[MS-B86bl] ilmenite-type ZnTiO3 (R-3): volume = 10.6 Å³ per atom
[HSE06] ZnMoO4 (C2/c): formation energy = -1.75 eV per atom [experimental value: ZnMoO4 (P-1): formation enthalpy = -1139.7 kJ/mol]
[BLYP] palladium, uniaxially strained by +1.6% along [111]: density of states within about 0.2 eV of the Fermi level = 2.489 states/eV per atom, mean Fermi velocity = 2.536 10⁵ m/s, Drude plasma energy (mean over directions) = 6.516 eV, Drude plasma energy (in the basal plane) = 6.620 eV, Drude plasma energy (along c) = 6.303 eV, resistivity times mean free path, ρλ (mean over directions) = 4.863 10⁻¹⁶ Ω m² [experimental value: unstrained Pd (Fm-3m): plasma energy = 6.5 eV (crystalline, Drude range up to 0.16 eV, damping 0.16 eV, optical), plasma energy = 5.5 eV]
[r2SCAN+SOC] tetragonal Zr₄CdGa (I422): density of states within about 0.2 eV of the Fermi level = 1.019 states/eV per atom
[PET-OMat-S (machine-learned potential)] tetragonal CaPd₂Sn (P4/mmm): bulk modulus = 81 GPa
[rVV10] monoclinic ZrTiSe₄Br₄ (C2): hole mass (harmonic mean over directions) = 1.615 m_e, shear modulus (Hill average) = 13.57 GPa, Young's modulus (Hill average) = 34.69 GPa, Poisson's ratio (Hill average) = 0.278
[GW (G0W0 from PBEsol)] hexagonal fluorine (P6₃/m), at 4 gigapascals: calculated smallest direct gap = 9.804 eV
[r²SCAN] tetragonal MgCd₄O₅ (I4/m): lattice constant a = 7.315 Å, lattice constant c = 4.623 Å, density = 7.437 g/cm³, mean distance to the nearest neighbour = 2.224 Å
[LDA] rhombohedral Ca₄As₂BrI (R3̄m), sheared by +4.5% between the [112̄0] and [11̄00] axes: calculated band gap = 1.29 eV
[HISS] CoPt2Cu (Pmmm): lowest optical phonon at the zone centre (negative if imaginary) = 82.50 cm⁻¹
[r²SCAN] Pb2Zn3S3Te2 (R3m) (remark: without LO-TO splitting): highest zone-center phonon frequency = 299 cm⁻¹
[SevenNet-0 (machine-learned potential)] trigonal magnesium metaphosphate (P3̄1m) (remark: without LO-TO splitting): highest zone-center phonon frequency = 891 cm⁻¹
[rVV10] monoclinic W₂SnS₃Se₃ (Cm) (remark: doubtful: the gap is so narrow that the bands may be crossed or inverted): calculated smallest direct gap = 0.232 eV
[HSE06] Ag2GaBSe3S (P1): highest zone-centre vibration of the computed cell = 627.8 cm⁻¹, energy of mixing from Ag2GaBS4 and Ag2GaBSe4 in the I-4 structure = 2.082 meV/atom
[PBEsol] Ba4Cd4SiGe3 (I4mm): volume = 27.7 Å³ per atom
[SCAN+rVV10] tetragonal TiZn₂Ge (P4/mmm): formation energy = -0.37 eV per atom
[MACE-MPA-0 (machine-learned potential)] Pb3Hf2SnO9 (P3m1): bulk modulus = 130 GPa
[SOGGA] In4Ni4Bi3Sb (P-43m): density of states within about 0.4 eV of the Fermi level = 0.446 states/eV per atom, energy of mixing from InNiSb and InNiBi in the F-43m structure = -0.238 meV/atom
[r²SCAN] CdZr2N (R-3m): resistivity from phonons at 300 K (in the basal plane) = 25.36 μΩ cm, resistivity from phonons at 300 K (along c) = 36.75 μΩ cm, electron-phonon coupling constant λ = 0.413, electrons' mean free path at 300 K = 6.309 nm
[vdW-DF3-opt1] tetragonal BaMgAsBr (P4/nmm): calculated smallest direct gap = 1.294 eV
[r2SCAN+rVV10] corundum-type V2O3 (R-3c), +2.4% uniaxial strain along [0001]: calculated band gap = 0.00 eV [experimental value: unstrained V2O3 (phase not stated): band gap = 0.66 eV (70 K)]
[PBEsol] tetragonal LuSeF (P4/nmm): volume = 16.4 Å³ per atom
[r²SCAN] La2PdPt (Amm2): formation energy = -1.07 eV per atom
[r2SCAN+D3(BJ)] KNaNb2O6 (Pm), -1.5% biaxial strain in the (001) plane: mean electronic relative permittivity = 4.743, long-wavelength refractive index (mean over directions) = 2.178 [experimental value: Na0.5K0.5NbO3 (alloy, Amm2): refractive index = 2.247 (film, at 670 nm, in the basal plane, 298 K, waveguide refractometry); unstrained KNaNb2O6 (alloy, Amm2): electronic permittivity = 4.8 (99% dense, 295 K, oscillator fit to infrared reflectivity and THz spectra)]
[HSE06] Ta3Nb2Au (P4/mmm): formation energy = -0.04 eV per atom
[LDA+U] tetragonal ScAgCr₂O₈ (I4̄m2), at 5 gigapascals: calculated smallest direct gap = 0.699 eV
[HSE06] β1-Cu₃Al, uniaxially strained by -1% along [001]: lowest optical phonon at the zone centre (negative if imaginary) = 153.4 cm⁻¹
[HLE17] tetragonal CdCuZn₂ (P4/mmm) (remark: doubtful): mean Fermi velocity = 12.13 10⁵ m/s
[HSE06] monoclinic In₅Ge (P2/m): density of states within about 0.4 eV of the Fermi level = 0.403 states/eV per atom
[ωB97X] monoclinic Pb₂HgSn₃Se₆ (C2/m), uniaxially strained by -2% along [010]: calculated smallest direct gap = 4.933 eV
[PET-MAD-S 1.6 (machine-learned potential)] monoclinic ZrNb₅ (C2/m): lowest optical phonon at the zone centre (negative if imaginary) = 113.0 cm⁻¹
[r2SCAN+rVV10+SOC] Sn3Se4TeS (Cm): formation energy = -0.40 eV per atom